Computed values

We ran SevenNet-l3i5 (machine-learned potential) on monoclinic ordered Ga0.5Al0.5Cl2 (P2_1/c) and found that its formation energy is -1.3 eV atom⁻¹.
We ran vdW-DF2 on monoclinic Mo2VSe6 (Cm) (remark: doubtful: it includes the strain energy of another functional's geometry) and found that its formation energy is -0.5 eV atom⁻¹.
When orthorhombic PNF2 (Cmc2_1) is calculated with r²SCAN+D3(BJ), the average volume per atom is 13 Å3/atom. As measured, PNF2 (Cmc21) has a volume of 14.20 Å³/atom (diffraction).
We ran r2SCAN meta-GGA on a neutral B-on-S antisite (site 2 of 4) in CaB2S4 (Cc) (42-atom cell) and found that its calculated maximum bandgap in the neighbourhood of the Fermi energy is 1.264 eV and its calculated energy of the lowest unoccupied state relative to the highest occupied state is 1.264 eV.